Relaxed structures from a DFT study of γ-InSe (R3m) with Br on 2% of the Se sites (3.4×10²⁰ cm⁻³); bulk layered crystal, periodic array of neutral dopants, site beside 3 In (in its layer's upper half, along z), at the undoped r2SCAN+rVV10 lattice

They can include metastable forms, forms that only their symmetry keeps from distorting, and reference structures, such as a clean host or a free molecule. Many lattices were held, and may come from another functional.

A doped cell (1 Br, 50 In and 49 Se atoms), relaxed in r2SCAN+rVV10 on the undoped crystal's lattice:
100
Lattice="-10.048 -5.8012 8.4174 -10.048 5.8012 -8.4174 0 -11.6024 -8.4174" pbc="T T T"
In -10.045 -5.8 -14.059
Se -12.06 -6.963 -12.79
Se -8.038 -6.963 -12.79
Se -10.05 -3.48 -12.79
Se -16.083 -9.285 -9.708
Se -12.058 -9.284 -9.709
Se -8.038 -9.277 -9.711
Se -4.019 -9.284 -9.709
Se -14.069 -5.801 -9.709
Se -10.048 -5.801 -9.716
Se -6.028 -5.801 -9.716
Se -12.053 -2.323 -9.711
Se -8.038 -2.32 -9.716
Se -10.049 1.162 -9.709
In -14.068 -8.122 -8.442
In -10.049 -8.117 -8.442
In -6.027 -8.117 -8.442
In -12.054 -4.644 -8.442
In -8.038 -4.641 -8.448
In -10.043 -1.161 -8.442
In -8.038 -11.595 -5.66
In -14.069 -8.123 -5.651
In -10.049 -8.118 -5.654
In -6.028 -8.118 -5.654
In -2.008 -8.123 -5.651
In -12.055 -4.644 -5.654
In -8.038 -4.641 -5.659
In -4.021 -4.644 -5.654
In -14.061 -1.164 -5.66
In -10.045 -1.161 -5.654
In -6.032 -1.161 -5.654
In -8.038 2.323 -5.651
In -16.079 -11.601 -5.641
In -12.068 -11.587 -5.645
In -4.008 -11.587 -5.645
In -18.086 -8.125 -5.641
In -16.068 -4.658 -5.645
In -12.038 2.322 -5.645
Se -14.065 -12.764 -4.373
Se -10.043 -12.762 -4.368
Se -6.034 -12.762 -4.368
Se -16.075 -9.281 -4.373
Se -12.057 -9.275 -4.373
Se -8.038 -9.285 -4.383
Se -4.02 -9.275 -4.373
Se -18.086 -5.798 -4.373
Se -14.061 -5.804 -4.373
Se -10.045 -5.8 -4.381
Se -6.031 -5.8 -4.381
Se -2.016 -5.804 -4.373
Se -16.073 -2.317 -4.368
Se -12.06 -2.319 -4.383
Se -8.038 -2.323 -4.381
Se -4.017 -2.319 -4.383
Se -14.069 1.155 -4.368
Se -10.042 1.156 -4.373
Se -6.034 1.156 -4.373
Se -10.042 -15.087 -1.291
Se -12.056 -11.602 -1.292
Se -8.038 -11.607 -1.288
Se -14.071 -8.124 -1.294
Se -10.068 -8.133 -1.312
Se -6.009 -8.133 -1.312
Se -12.077 -4.653 -1.312
Se -3.999 -4.653 -1.312
Se -16.075 -4.639 -1.292
Se -8.038 -4.641 -1.316
Se -18.086 -1.153 -1.291
Se -14.071 -1.158 -1.288
Se -2.006 -1.158 -1.288
Se -10.047 -1.137 -1.312
Se -6.029 -1.137 -1.312
In -8.038 -6.981 -0.107
In -10.065 -3.471 -0.107
In -6.012 -3.471 -0.107
In -12.057 -13.923 -0.025
In -8.038 -13.926 -0.012
In -14.071 -10.446 -0.025
In -10.047 -10.446 -0.019
In -6.03 -10.446 -0.019
In -16.082 -6.963 -0.025
In -12.066 -6.966 -0.03
In -4.011 -6.966 -0.03
In -18.086 -3.48 -0.025
In -14.07 -3.478 -0.019
In -2.006 -3.478 -0.019
In -16.08 0.002 -0.012
In -12.062 0.001 -0.019
In -8.038 0.01 -0.03
In -4.015 0.001 -0.019
In -8.038 -7.174 2.672
In -10.232 -3.375 2.672
In -5.845 -3.375 2.672
In -10.056 -10.459 2.772
In -12.064 -6.965 2.758
In -14.086 -3.479 2.772
Br -8.038 -4.641 3.926
Se -10.051 -8.118 4.05
Se -12.056 -4.646 4.05
In -10.045 -5.799 8.405

A doped cell (1 Br, 50 In and 49 Se atoms, net moment 1 μB), relaxed in r2SCAN+rVV10 on the undoped crystal's lattice:
100
Lattice="-10.048 -5.8012 8.4174 -10.048 5.8012 -8.4174 0 -11.6024 -8.4174" pbc="T T T"
In -10.032 -5.792 -14.055
Se -8.025 -6.964 -12.791
Se -12.03 -6.946 -12.774
Se -10.044 -3.468 -12.791
Se -16.084 -9.286 -9.713
Se -12.057 -9.281 -9.711
Se -8.033 -9.28 -9.704
Se -4.018 -9.297 -9.709
Se -14.066 -5.802 -9.711
Se -10.046 -5.8 -9.715
Se -6.028 -5.805 -9.706
Se -12.053 -2.317 -9.704
Se -8.041 -2.318 -9.706
Se -10.06 1.169 -9.709
In -14.072 -8.124 -8.447
In -10.046 -8.12 -8.446
In -6.014 -8.129 -8.439
In -12.055 -4.64 -8.446
In -8.04 -4.642 -8.444
In -10.047 -1.144 -8.439
In -12.06 -11.597 -5.656
In -8.008 -11.609 -5.665
In -14.069 -8.123 -5.659
In -10.045 -8.12 -5.664
In -6.015 -8.124 -5.651
In -2.003 -8.115 -5.654
In -16.073 -4.646 -5.656
In -12.054 -4.639 -5.664
In -8.04 -4.642 -5.66
In -4.015 -4.638 -5.653
In -6.024 -1.158 -5.653
In -14.057 -1.131 -5.665
In -10.043 -1.147 -5.651
In -8.029 2.322 -5.654
In -16.074 -11.601 -5.647
In -4.013 -11.578 -5.605
In -18.083 -8.12 -5.647
In -12.033 2.314 -5.605
Se -14.06 -12.759 -4.376
Se -10.035 -12.774 -4.398
Se -16.072 -9.279 -4.378
Se -12.055 -9.282 -4.39
Se -8.04 -9.282 -4.397
Se -18.079 -5.797 -4.376
Se -14.066 -5.799 -4.39
Se -10.052 -5.804 -4.392
Se -6.028 -5.796 -4.389
Se -2.003 -5.792 -4.381
Se -16.08 -2.303 -4.398
Se -12.058 -2.322 -4.397
Se -8.033 -2.323 -4.389
Se -4.008 -2.314 -4.385
Se -6.017 1.161 -4.381
Se -6.05 -12.716 -4.305
Se -4.002 -9.235 -4.348
Se -14.038 1.119 -4.305
Se -9.999 1.151 -4.348
Se -8.117 -4.686 -1.427
Se -10.042 -15.089 -1.287
Se -12.059 -11.612 -1.287
Se -8.044 -11.604 -1.288
Se -10.076 -8.15 -1.31
Se -14.075 -8.126 -1.294
Se -6.02 -8.129 -1.303
Se -12.096 -4.651 -1.31
Se -16.085 -4.637 -1.287
Se -4.002 -4.646 -1.331
Se -18.089 -1.152 -1.287
Se -14.071 -1.164 -1.288
Se -10.05 -1.149 -1.303
Se -6.025 -1.142 -1.331
Se -2.022 -1.167 -1.245
In -8.056 -6.96 -0.114
In -10.056 -3.497 -0.114
In -6.105 -3.524 -0.131
In -12.065 -13.939 -0.025
In -8.038 -13.926 -0.016
In -10.054 -10.457 -0.013
In -14.069 -10.447 -0.022
In -6.029 -10.447 -0.027
In -16.082 -6.961 -0.022
In -12.068 -6.967 -0.033
In -4.017 -6.94 -0.036
In -18.104 -3.479 -0.025
In -14.083 -3.479 -0.013
In -2.042 -3.489 0.023
In -16.079 0.002 -0.016
In -12.062 0.003 -0.027
In -8.019 -0.009 -0.036
In -4.043 -0.024 0.023
In -0.003 -0.002 -0.006
In -5.28 -3.048 2.462
In -8.033 -7.081 2.671
In -10.148 -3.416 2.671
In -10.045 -10.444 2.775
In -12.056 -6.961 2.754
In -14.067 -3.477 2.775
Br -7.999 -4.618 3.844
Se -10.035 -8.1 4.034
Se -12.033 -4.641 4.034
